Calculations on KAu2PSe4 in I222, orthorhombic (at p = 1.5 GPa) with PBEsol+D3(BJ) yield a calculated electronic band gap of 0.83 eV.
Calculations on Rb2NaAgTiSe4 in C222, orthorhombic (at p = 8 GPa) with DFT (LDA) yield a calculated electronic band gap of 0.89 eV.
Calculations on LiSr2CuO4 in P4/mmm, tetragonal (lattice fixed to that of LiSr2AgO4) with HSE03+SOC yield a calculated electronic band gap of 1.55 eV.
With DD-r²SCANH, we obtain for Sr2MgB2O6 in C2/m, monoclinic a calculated electronic band gap of 8.47 eV. In the lab, it shows an optical gap of 7.21 eV (single crystal, UV cut-off edge in transmission).
With PBE0-1/3, we obtain for AgCuCdGeSe4 in I-4, tetragonal a calculated electronic band gap of 2.12 eV.
With DFT-HSE06, we obtain for ThSiSe in I4/mmm, tetragonal (+4.5% [110]/[001] shear strain) a calculated electronic band gap of 0.00 eV.
With HISS+SOC, we obtain for MgNb2Si2 in P4/mbm, tetragonal a calculated electronic band gap of 0.00 eV.
Calculations on tin(II) selenide in P3m1, trigonal (lattice fixed to that of SnS) with mBEEF yield a calculated electronic band gap of 0.00 eV. When unstrained SnSe (orthorhombic GeS type, Pnma) is measured, the band gap is 0.9 eV.
Calculations on CrSbF6 in R-3, rhombohedral with DD-r²SCANH yield a calculated electronic band gap of 5.91 eV.
With r²SCAN+rVV10, we obtain for Y2In2AlN5 in R-3m a calculated electronic band gap of 1.85 eV.
Calculations on GaAlSb2 in C2/m with DFT-PBEsol (remark: doubtful: the gap is so narrow that the bands may be crossed or inverted) yield a calculated electronic band gap of 0.03 eV.
With HSE12, we obtain for Ac2SeSBr2 in P-4m2, tetragonal ((001) biaxial strain, ε = +0.5%) a calculated electronic band gap of 4.13 eV.
Calculations on Bi3AsSe6 in R3m, rhombohedral ((0001) biaxial strain, ε = +1%) with HSE06+D3(BJ) yield a calculated electronic band gap of 0.49 eV.
Calculations on SrBaO4 in C2, monoclinic (lattice fixed to that of SrCaO4) with DD-r²SCANH yield a calculated electronic band gap of 5.67 eV.
With DFT (LDA), we obtain for Ba2SrTl2AsP3 in Cm, monoclinic a calculated electronic band gap of 0.00 eV.
Calculations on La2Rh2AlSi in P4mm (on the lattice of La2Co2AlSi) with AM05 yield a calculated electronic band gap of 0.00 eV.
Calculations on Si in P-62m with DFT-HSE06 yield a calculated electronic band gap of 0.00 eV. Experiment gives Si (diamond structure, Fd-3m) a band gap of 1.12 eV.
With DFT-HSE06, we obtain for LaLu3N2Se2F2 in Cm, monoclinic a calculated electronic band gap of 2.48 eV.
Calculations on Cu2ZnSiS2Se2 in Fmm2, orthorhombic ((001) biaxial strain, ε = -1%) with DD-r²SCANH yield a calculated electronic band gap of 2.20 eV.
Calculations on Ag2GaBSSe3 in P1, triclinic ((001) biaxial strain, ε = -1%) with PBEsol+D3(BJ) yield a calculated electronic band gap of 1.23 eV.
Calculations on Cs2HfCl4Br2 in I4/mmm, tetragonal with DFT-HSE06 yield a calculated electronic band gap of 5.01 eV.
With DD-PBE0, we obtain for alpha-silver gallium oxide in R-3m, rhombohedral a calculated electronic band gap of 2.14 eV. Experiment gives AgGaO2 (R-3m) a band gap of 2.38 eV (α, delafossite).
With evGW@r²SCAN, we obtain for CdZn3S2Se2 in R3m a calculated electronic band gap of 2.18 eV.
Calculations on orthorhombic CsPbBr3 in Pnma (+0.8% uniaxial strain along [010]) with DD-r²SCANH yield a calculated electronic band gap of 4.73 eV.